Calculations on trigonal MgSnZnSe3 in P3m1 (keeping the CdSnZnSe3 lattice) with WC yield a density of states within about 0.2 eV of the Fermi energy of 0.057 states/eV per atom.
With WC, we obtain for tetragonal ZrAgZn6 in P4/mmm a density of states within about 0.2 eV of the Fermi energy of 0.295 states/eV per atom.
With PBEsol, we obtain for cubic MnIrCoSn in F-43m (uniaxially strained by +2% along [110], zero transverse strain) a density of states within about 0.2 eV of the Fermi energy of 0.280 states/eV per atom, an average vF of 5.911 10⁵ m/s, a spin polarization near EF of 85.81 %, a maximum atom-resolved spin moment of 3.428 Bohr magnetons, an energy difference ΔE with respect to the unstrained lattice of 5.401 meV/atom and a σ (uniaxial, tension positive) of 6.100 GPa.
With r2SCAN, we obtain for Sc5Ag4Zn in P4/mmm a density of states within about 0.2 eV of the Fermi energy of 0.745 states/eV per atom.
Calculations on hexagonal K2Au in P6/mmm (keeping the K2Cu lattice) with HSE06 yield a density of states within about 0.2 eV of the Fermi energy of 0.334 states/eV per atom, an average vF of 7.617 10⁵ m/s, an elastic constant C11 of 4.69 GPa, an elastic constant C12 of 16.03 GPa, an elastic constant C13 of -1.16 GPa and an elastic constant C33 of 20.12 GPa.
Calculations on orthorhombic Li4FeP2 in Immm with r2SCAN yield a density of states within about 0.2 eV of the Fermi energy of 0.531 states/eV per atom, a spin polarization near EF of -49.82 %, a maximum atom-resolved spin moment of 3.162 Bohr magnetons and an orbital part of the moment on the most strongly magnetic element of 0.061 Bohr magnetons.
With vdW-DF-cx, we obtain for tetragonal Ni5GaSe2 in I4/mmm (under biaxial strain of -2% in the (001) plane) a density of states within about 0.2 eV of the Fermi energy of 0.490 states/eV per atom.
With PBEsol, we obtain for cubic Co2NiAl in Fm-3m (uniaxial strain ε = -1.6% along [111]) a density of states within about 0.2 eV of the Fermi energy of 0.994 states/eV per atom, an average vF of 2.094 10⁵ m/s, a spin polarization near EF of -54.01 %, a maximum atom-resolved spin moment of 0.956 Bohr magnetons, an E_MCA (positive: easy axis, negative: easy plane) of -0.005 meV/atom and a magneto-crystalline anisotropy energy (MAE) per volume (positive values favour an easy axis) of -0.077 MJ/m³.
With rev-vdW-DF2, we obtain for hexagonal PtTi2Se2Te4 in P-6m2 a density of states within about 0.2 eV of the Fermi energy of 0.739 states/eV per atom.
With r2SCAN, we obtain for hexagonal TiBi in P6_3/mmc (starting from the P63/mmc structure) a density of states within about 0.2 eV of the Fermi energy of 0.928 states/eV per atom and an energy relative to the CsCl-type phase of -182.1 meV/atom.
Calculations on tetragonal BaCeFe2O6 in P4/mmm with optB86b-vdW+SOC yield a density of states within about 0.2 eV of the Fermi energy of 0.914 states/eV per atom and a largest single-atom μ_orb (magnitude) of 0.525 Bohr magnetons.
With LDA+SOC, we obtain for cubic USi3 in Pm-3m (ε_biax = +1.5% in the (001) plane, all other strains zero) a density of states within about 0.2 eV of the Fermi energy of 0.925 states/eV per atom, an average vF of 3.508 10⁵ m/s, an energy difference ΔE with respect to the unstrained lattice of 7.411 meV/atom and a direction-averaged in-plane stress σip (positive for tension) of 4.826 GPa.
Calculations on B20 PtAl in P2_13 (uniaxial strain ε = +1.5% along [110]) with r2SCAN yield a density of states within about 0.2 eV of the Fermi energy of 0.194 states/eV per atom, an energy difference ΔE with respect to the unstrained lattice of 2.177 meV/atom and a σ (uniaxial, tension positive) of 3.133 GPa.
With HSE06, we obtain for B1 ZnSe (8 GPa) a density of states within about 0.2 eV of the Fermi energy of 0.134 states/eV per atom.
With HSE06, we obtain for hexagonal TaAl2 in P6_422 a density of states within about 0.2 eV of the Fermi energy of 0.432 states/eV per atom.
With r2SCAN, we obtain for YNi2Ga2 in Fddd a density of states within about 0.2 eV of the Fermi energy of 0.677 states/eV per atom.
Calculations on tetragonal SrRuO3 in I4/mcm with LDA+SOC yield a density of states within about 0.2 eV of the Fermi energy of 0.721 states/eV per atom, a maximum atom-resolved spin moment of 0.851 Bohr magnetons and a largest single-atom μ_orb (magnitude) of 0.012 Bohr magnetons. Experimentally, SrRuO3 (Pnma) has an ordered moment of 1.4 μB (for Ru, at a low temperature, by neutron diffraction, on a powder).
With LDA, we obtain for tetragonal SrRu2Ga2 in I4/mmm a density of states within about 0.2 eV of the Fermi energy of 0.974 states/eV per atom.
Calculations on B2 RhAl in Pm-3m (-1% biaxial strain in the (110) plane) with AM05 yield a density of states within about 0.2 eV of the Fermi energy of 0.294 states/eV per atom and an average vF of 5.398 10⁵ m/s.
Calculations on orthorhombic TiNiCu4Al2 in Pmmm (under biaxial strain of +2% in the (010) plane) with v2-sregTM yield a density of states within about 0.2 eV of the Fermi energy of 0.584 states/eV per atom.
Calculations on CaMnPH in P63mc (on the lattice of CaCdPH) with PBEsol yield a density of states within about 0.2 eV of the Fermi energy of 0.448 states/eV per atom, a spin polarization near EF of -39.20 % and a maximum atom-resolved spin moment of 3.884 Bohr magnetons.
Calculations on tetragonal Zr2VReGe2 in P-4m2 with MS-PBEl yield a density of states within about 0.2 eV of the Fermi energy of 0.712 states/eV per atom.
With HSE12, we obtain for monoclinic La3B2C2N2 in C2/m a density of states within about 0.2 eV of the Fermi energy of 0.159 states/eV per atom.
Calculations on orthorhombic HfNiSi3 in Cmmm with r2SCAN yield a density of states within about 0.2 eV of the Fermi energy of 0.176 states/eV per atom.
Calculations on tetragonal ZrTaNbSb in I4/mmm with PBEsol+SOC yield a density of states within about 0.2 eV of the Fermi energy of 0.711 states/eV per atom.
Calculations on tetragonal CaY2Pt3 in P4/mmm (keeping the CaSc2Pt3 lattice) with vdW-DF2 yield a density of states within about 0.2 eV of the Fermi energy of 0.436 states/eV per atom.
Calculations on tetragonal Ir8Ni in I4/mmm (uniaxial strain ε = -0.75% along [100]) with HSEsol+SOC yield a density of states within about 0.2 eV of the Fermi energy of 0.851 states/eV per atom.
With LDA, we obtain for cubic CaPb3 in Pm-3m (ε_biax = -3% in the (001) plane, all other strains zero) (remark: doubtful) a density of states within about 0.2 eV of the Fermi energy of 0.390 states/eV per atom and an average vF of 5.152 10⁵ m/s.
Calculations on trigonal LiSmPd2P2 in P-3m1 with BEEF-vdW yield a density of states within about 0.2 eV of the Fermi energy of 1.453 states/eV per atom, a spin polarization near EF of 66.36 % and a maximum atom-resolved spin moment of 5.367 Bohr magnetons.
With LAK, we obtain for tetragonal TaCo2 in I4/mmm a density of states within about 0.2 eV of the Fermi energy of 0.496 states/eV per atom, an average vF of 3.596 10⁵ m/s, a spin polarization near EF of -21.06 % and a maximum atom-resolved spin moment of 1.739 Bohr magnetons.
Calculations on tetragonal CuSnOS in P4/nmm (keeping the CuGeOS lattice) with rev-vdW-DF2 yield a density of states within about 0.2 eV of the Fermi energy of 0.412 states/eV per atom.
Calculations on hexagonal NbB2 with LAK yield a density of states within about 0.2 eV of the Fermi energy of 0.356 states/eV per atom and an average vF of 8.156 10⁵ m/s.